Calculated properties

## W
PET-OMat-S (machine-learned potential) results
bulk modulus B0: 293 GPa
expt.: bulk modulus = 308 GPa (bcc)

## trigonal ordered W0.5Mo0.5SSe (space group P3m1, trigonal), -2% biaxial strain parallel to (0001)
HSE06@PBE results
theoretical smallest direct gap: 1.940 eV
expt.: W0.5Mo0.5SSe (alloy, P63/mmc): optical gap = 1.74 eV (nanostructure, UV-Vis absorbance)